We ran PBEsol on PdTa4 [Fmmm] and found that its average volume per atom is 17.0 Å3/atom.
When SrH4N2 [I41/amd] is calculated with optPBE-vdW, the average volume per atom is 11.9 Å3/atom. As measured, it has a volume of 11.58 Å³/atom (diffraction).